ordered In0.5Ga0.5N (P3m1, no. 156), +2.4% shear deformation between [0001] and [1-100]
functional: DFT-PBEsol
remark: doubtful: the gap is so narrow that the bands may be inverted
harmonic mean of the directional hole effective masses: 0.138 m_e

CdMn2Se4Zn (Pm, no. 6), biaxial ε∥ = +1.5%, (100) plane
functional: DFT-PBE
largest local magnetic moment (spin contribution): 4.112 Bohr magnetons
energy relative to the unstrained structure: 2.998 meV per atom
⟨σ∥⟩ (tension positive): 1.292 GPa

Al2Ta (I4_1/amd, no. 141), at 4 GPa
functional: DFT-PBE
volume: 15.8 A^3/atom

Ag3SI (silver sulfide iodide) (R3, no. 146)
functional: r2SCAN+D4
Debye temperature ΘD from the average sound velocity: 154.8 K

Ba2O9SrTi3 (Cmmm, no. 65), -2.25% strain along [001], no Poisson relaxation
functional: DFT-PBE
average electron effective mass: 0.59 m_e

Ga2InN4Y (Cm, no. 8)
functional: DFT-PBE
theoretical band-gap energy: 0.59 eV

ordered CdS0.5Se0.5 (C2/m, no. 12)
functional: DFT-PBE
volume: 22.3 A^3/atom

AgMoP2Se6 (C2, no. 5)
functional: DFT-PBEsol
net magnetization: 0.30 μB per atom

HfNb3O8 (C2/m, no. 12), same cell size and shape as HfV3O8
functional: SCAN
density of states within about 0.4 eV of the Fermi energy: 0.501 states/eV per atom

Ta2NbSbO10 (Amm2)
functional: r2SCAN+D3(BJ)
remark: doubtful
average electron effective mass: 1.45 m_e

ordered Sc0.5Ga0.5N (P3m1, no. 156)
functional: DFT-PBEsol
average electron effective mass: 0.21 m_e

PtRh (P4/mmm, no. 123)
functional: MS2
volume: 14.3 A^3/atom

ordered Sn0.5Si0.5O2 (P-3m1, no. 164)
functional: rigid-ion Morse (force field)
single-crystal elastic constant C44: 18.09 GPa
Poisson's ratio (Voigt–Reuss–Hill average): 0.367

AlFe2W (Fm-3m, no. 225)
functional: DFT-r2SCAN
remark: not the ground state
net magnetization: 0.24 μB per atom

TiGe3O8 (C2/m), +2% biaxial strain in the (010) plane
functional: DFT-PBEsol
average electron effective mass: 1.15 m_e

1T-hafnium disulfide, +2.4% biaxial strain in (0001), no Poisson relaxation
functional: GW (G₀W₀@LDA)
theoretical band-gap energy: 2.05 eV
observed: unstrained HfS2 (P-3m1): band gap = 1.96 eV

Sc2O3 (scandium oxide) (R-3c, no. 167)
functional: DFT-PBE
volume: 11.9 A^3/atom
observed: Sc2O3 (Ia-3): volume = 11.92 Å³/atom (diffraction)

PdAs2O6 (palladium metaarsenate) (P-31m, no. 162)
functional: MS2
remark: doubtful: it includes the strain energy of another functional's geometry
formation energy per atom: -1.07 eV per atom

NbWSi4 (Amm2), -1.2% biaxial strain in the (010) plane
functional: DFT-PBEsol
volume: 13.9 A^3/atom

GeHf2O8Si (Cmm2, no. 35)
functional: DFT (LDA)
theoretical band-gap energy: 2.61 eV

Ni6MoSi6 (P6/mmm), +2.4% biaxial strain in the (0001) plane
functional: MACE-MPA-0 (machine-learned potential)
volume: 12.2 A^3/atom

half-Heusler FeSbTa
functional: DFT-PBE
formation energy per atom: -0.28 eV per atom

LiOsO3 (lithium osmate) (R-3c, no. 167), biaxial ε∥ = -1.5%, (10-10) plane
functional: DFT-PBEsol
density of states within about 0.2 eV of the Fermi energy: 0.509 states/eV per atom
energy relative to the unstrained structure: 3.871 meV per atom
⟨σ∥⟩ (tension positive): -4.188 GPa

InGa2AlO6 (R3), +2.4% biaxial strain in the (0001) plane
functional: DFT-PBEsol
remark: without LO-TO splitting
highest Γ-point phonon frequency: 631 cm-1